PBEsol gives SrTl3 in Pm-3m, #221 (compare: mixture) a DFT energy gap at the PBEsol level of 0.00 eV.
PBEsol predicts that IrLaP in I41md, #109 (compare: structure) has a DFT energy gap at the PBEsol level of 0.00 eV. In experiments on it, the band gap is 0 eV (a metal, no gap).
PBEsol gives HfGeSi in Cmcm (compare: mixture) a DFT energy gap at the PBEsol level of 0.00 eV.
PBEsol gives CuTe in F-43m, #216 (compare: structure) a DFT energy gap at the PBEsol level of 0.00 eV.
PBEsol predicts that BF4Li in I41/amd, #141 (compare: structure) has a DFT energy gap at the PBEsol level of 8.86 eV.
PBEsol predicts that V2B3 in Cmcm (compare: mixture) has a DFT energy gap at the PBEsol level of 0.00 eV.
PBEsol gives CaAl2S4 in I-4 (compare: structure) a DFT energy gap at the PBEsol level of 3.84 eV. In the lab, CaAl2S4 (Fddd) shows a band gap of 4.83 eV (single crystal, 13 K, optical absorption).
PBEsol predicts that In2LaZn2 in I4/mmm, #139 (compare: elements) has a DFT energy gap at the PBEsol level of 0.00 eV.
PBEsol predicts that BaRu2Sb2 in I4/mmm, #139 (compare: mixture) has a DFT energy gap at the PBEsol level of 0.00 eV.
PBEsol gives F22In3Lu3Si in Fm-3m, #225 (compare: mixture) a DFT energy gap at the PBEsol level of 5.02 eV.
PBEsol gives LiSn2 in P4/mmm (compare: mixture) a DFT energy gap at the PBEsol level of 0.00 eV.
PBEsol predicts that Hf3Ni3Sb4 in I-43d (compare: mixture) has a DFT energy gap at the PBEsol level of 0.56 eV.
PBEsol gives Ge5Li5Mg3Pd5 in R3m, #160 (compare: mixture) a DFT energy gap at the PBEsol level of 0.00 eV.
PBEsol gives CuMo3Te4 in P-1, #2 (compare: mixture) a DFT energy gap at the PBEsol level of 0.00 eV.
PBEsol gives Ga2GeO5 in C2/m, #12 (compare: mixture) a DFT energy gap at the PBEsol level of 2.64 eV.
PBEsol predicts that KTl2 in Fd-3m (compare: structure) has a DFT energy gap at the PBEsol level of 0.00 eV.